First-principles data

We ran HSE06 on a sheet of GaSBr and found that its calculated minimum direct band gap is 2.499 eV. When trigonal ordered In0.75Ga0.25Se [P3m1] is calculated with GW (G0W0 from PBEsol), the calculated minimum direct band gap is 0.936 eV. When cubic perovskite SnPbO3 (cell parameters taken from BaSnO3) is calculated with GW (G0W0 from PBE), the calculated minimum direct band gap is 3.028 eV. Experiment gives unstrained SnPbO3 (Fd-3m) a band gap of 2.8 eV (powder, UV-vis diffuse reflectance). We ran HSE06 on tetragonal ordered Hf0.5Ti0.5O2 [P-4m2] (cell parameters taken from HfZrO4) and found that its calculated minimum direct band gap is 3.717 eV. We ran rev-vdW-DF2 on rock salt PbTe and found that its calculated minimum direct band gap is 0.756 eV. When it is measured, the smallest direct gap is 0.32 eV (rocksalt, 300 K, direct). We ran PBEsol on ScInGa2Al2N6 [Cm] (-0.5% biaxial strain in the (100) plane) and found that its calculated minimum direct band gap is 2.129 eV. When CsLiTa2O6 [Amm2] is calculated with HSE06@PBE, the calculated minimum direct band gap is 4.973 eV. We ran PBE on WMo3S8 [P-6m2] (+2% biaxial strain in the (0001) plane, other dimensions held) and found that its calculated minimum direct band gap is 1.377 eV.